Computed values

alpha-beryllium bromide by PBE → cell volume per atom 36.0 Å³/atom; vs experimental value: volume 26.77 Å³/atom (diffraction)
YGa [Cmcm] by B3LYP → cell volume per atom 24.7 Å³/atom; vs experimental value: volume 23.79 Å³/atom (diffraction)